DFT results

According to EAM (force field), intermetallic Mg2PtPd (#225) (uniaxial [111] strain of +0.5%) has a volume of 17.8 Å³/atom. At the DFT-LDA level, intermetallic CoNi2Pt (#10) shows a volume of 11.4 Å³/atom. At the DFT (PBEsol) level, the yttrium aluminum nitride YAlN2 (#156) shows a volume of 14.1 Å³/atom. According to DFT (PBE), the titanium silicide TiSi (#65) has a volume of 14.7 Å³/atom. According to PET-OMAD-S (machine-learned potential), Hf2ZrSiO8 (P-4m2) (at 1.5 GPa) has a volume of 10.4 Å³/atom. At the DFT (PBEsol) level, the platinum silicide Pt7Si4 (#44) (at 8 GPa) shows a volume of 14.1 Å³/atom. According to DFT (PBEsol), CsAgO (I4/mmm) has a volume of 26.3 Å³/atom. As measured, CsAgO (I4/mmm) has a volume of 26.96 Å³/atom (diffraction). At the DFT-LDA level, Ca2P (R-3m) shows a volume of 32.2 Å³/atom. According to r2SCAN meta-GGA, CaCH2O3Cl (C2/m) has a volume of 11.7 Å³/atom. Experimentally, CaCH2O3Cl (C2/m) has a volume of 11.88 Å³/atom (diffraction). According to PBE+D3(BJ), SiS2 (#137) has a volume of 20.5 Å³/atom. Experimentally, SiS2 (I-42d) has a volume of 21.34 Å³/atom (diffraction). According to SevenNet-l3i5 (machine-learned potential), Ge8S3Se2Te3 (#12) (at 4.5 GPa) has a volume of 21.5 Å³/atom. According to DFT (PBE), TiSiO4 (#65) (uniaxial [100] strain of +2.4%) has a volume of 9.5 Å³/atom. According to MACE-MPA-0 (machine-learned potential), ordered Zr0.4Ti0.6N (#166) ((0001) biaxial strain, ε = -3%) has a volume of 10.3 Å³/atom. According to r2SCAN meta-GGA, ordered SnS0.5Se0.5 (#25) has a volume of 26.6 Å³/atom. At the r2SCAN meta-GGA level, wurtzite AlSb (#186) shows a volume of 29.5 Å³/atom. As measured, AlSb (F-43m) has a volume of 28.86 Å³/atom (diffraction). According to revPBE, CsSnClI2 (#47) (uniaxial [010] strain of -1%) has a volume of 46.7 Å³/atom. According to r2SCAN meta-GGA, the lithium fluoride LiF (uniaxial [001] strain of +1%) has a volume of 8.2 Å³/atom. Experiment gives unstrained LiF (Fm-3m) a volume of 8.17 Å³/atom (diffraction). At the MACE-MPA-0 (machine-learned potential) level, the indium gallium aluminum nitride InGa2Al3N6 (#8) (uniaxial [100] strain of +3%) shows a volume of 11.9 Å³/atom. At the MACE-MPA-0 (machine-learned potential) level, O2-LiCoO2 (#186) ((0001) biaxial strain, ε = -1.5%) shows a volume of 8.4 Å³/atom. In experiments on unstrained LiCoO2 (R-3m), the volume is 8.04 Å³/atom (298 K, diffraction). According to rVV10, the vanadium niobium sulfide VNbS4 (#187) has a volume of 19.1 Å³/atom. According to MACE-MPA-0 (machine-learned potential), ordered Ta0.125Nb0.875N (#42) has a volume of 10.9 Å³/atom. According to PET-OMAD-S (machine-learned potential), TiSiC2 (#186) ((0001) biaxial strain, ε = +3%) has a volume of 11.9 Å³/atom. At the PBE+D3 level, the magnesium tin nitride MgSnN2 (#160) shows a volume of 14.2 Å³/atom. At the r2SCAN meta-GGA level, CoPdNi6 (P4/mmm) shows a volume of 11.2 Å³/atom. According to DFT-LDA, intermetallic MoAg (#65) ((001) biaxial strain, ε = -1.6%) has a volume of 15.1 Å³/atom. At the PET-OMat-S (machine-learned potential) level, Hf3Nb2N5 (R-3m) (-0.5% uniaxial strain along [1-100]) shows a volume of 11.4 Å³/atom. According to DFT (PBEsol), the lead tin titanium oxide Pb2SnTiO6 (#25) has a volume of 13.1 Å³/atom. According to DFT (PBEsol), BaFe2HfO6 (R3) (-3.6% biaxial strain in the (0001) plane) has a volume of 11.6 Å³/atom. At the DFT (PBEsol) level, Co2Cu3Al2 (R3m) shows a volume of 12.0 Å³/atom. At the r2SCAN meta-GGA level, In3GaSb2P2 (#35) shows a volume of 28.7 Å³/atom. At the DFT (PBE) level, GeAl2SiO6 (#187) (at 3 GPa) shows a volume of 10.5 Å³/atom. According to SevenNet-0 (machine-learned potential), forsterite (Mg2SiO4) has a volume of 10.7 Å³/atom. Experimentally, Mg2SiO4 (Pnma) has a volume of 10.34 Å³/atom (diffraction).